GGA-PBEsol predicts that RuIrCu3Al5 (space group Cm, No. 8) has a volume of 14.0 Å^3/atom.

r²SCAN+SOC predicts that NbAu2 (space group Cmmm, No. 65) has a volume of 17.1 Å^3/atom. As measured, NbAu2 (P6/mmm) has a volume of 16.69 Å³/atom (diffraction).

MACE-MPA-0 (machine-learned potential) gives Sc4InAl (space group P-6m2, No. 187) a volume of 22.4 Å^3/atom.

r²SCAN gives PdAuAg4 (space group C2/m) a volume of 16.9 Å^3/atom.